tetragonal ErPd2Si2 (I4/mmm, No. 139) / DFT-PBEsol / volume: 16.6 Å³/atom; vs measured: volume 16.34 Å³/atom (diffraction)
Ag4CuIn (Amm2) / PET-MAD-S 1.6 (machine-learned potential) / volume: 17.2 Å³/atom
monoclinic Ga2Se2S3 (Cm, No. 8) / PET-MAD-S 1.6 (machine-learned potential) / volume: 23.2 Å³/atom
hexagonal Y2AuCuSi2 (P-6m2, No. 187) / DFT-PBEsol / volume: 19.1 Å³/atom